TaTi3Si4 (Pmmm), +4.5% biaxial strain in the (001) plane
functional: LAK
N(E) within ~0.2 eV of EF: 0.529 states/eV per atom

Ni6GeSi2 (P-62m)
functional: MACE-MPA-0 (machine-learned potential)
mean atomic volume: 11.3 Å3/atom

ZrGe3O8 (C2/m), at 6 GPa
functional: DFT (LDA)
CBM effective mass: 0.36 m_0

CsLaCl4 (R-3m), at 3 GPa
functional: SevenNet-0 (machine-learned potential)
softest optical mode frequency at q = 0 (negative if unstable): 47.69 cm⁻¹

AuIn2Sb2 (#2)
functional: DFT-PBEsol
maximum first-shell bond length around indium: 3.718 angstrom

NbOsCo3Cu3 (#115)
functional: DFT-PBEsol
mean atomic volume: 12.0 Å3/atom

In4GaAlN6 (#8), -1.2% axial strain in the [100] direction
functional: HSE06@PBE
calculated band gap: 1.59 eV

YCuSe2 (#14), ε_biax = -1.5% in the (100) plane
functional: DFT-PBEsol
mh* (harmonic average over directions): 0.330 m_0
strain energy: 4.148 meV per atom
average of the two in-plane principal stresses (tension taken as positive): -2.167 GPa

α-NaVO3, ε_biax = -1% in the (001) plane
functional: DFT-PBE
mean atomic volume: 14.6 Å3/atom
experimental value: unstrained NaVO3 (Cc): volume = 13.74 Å³/atom (diffraction)

InGaSe3 (#148)
functional: PBE+D3(BJ)
remark: doubtful
N(E) within ~0.2 eV of EF: 0.029 states/eV per atom

CsCl-type InRh (Pm-3m)
functional: PBEsol+SOC
N(E) within ~0.2 eV of EF: 0.593 states/eV per atom
Fermi-surface average of vF: 3.939 10⁵ m/s

ScGaN2 (P3m1), at 3 GPa
functional: DFT-r2SCAN
mean atomic volume: 12.7 Å3/atom